Pt2CdZn (P4/mmm): calculated and measured properties

Lattice constant c. Calculations give 7.244 Å with PBEsol, 7.376 Å with PBE and 7.275 Å with r2SCAN. Measurements give 7.24 Å (diffraction).

Volume. Calculations give 16.04 Å³/atom with MACE-MPA-0 (machine-learned potential), 15.4 Å³/atom with r2SCAN+D3(BJ)-ATM+SOC, 16.07 Å³/atom with PW91, 14.8 Å³/atom with LDA, 15.26 Å³/atom with PBEsol, 16.07 Å³/atom with PET-OMat-S (machine-learned potential), 16.01 Å³/atom with PBE, 15.32 Å³/atom with PBEsol+SOC, 15.28 Å³/atom with PET-OMAD-S (machine-learned potential) and 15.55 Å³/atom with r2SCAN. Experiment gives 15.22 Å³/atom (diffraction).

Lattice constant a. Calculations give 2.947 Å with PBE, 2.923 Å with r2SCAN and 2.902 Å with PBEsol. Measurements give 2.9 Å (Guinier powder diffraction).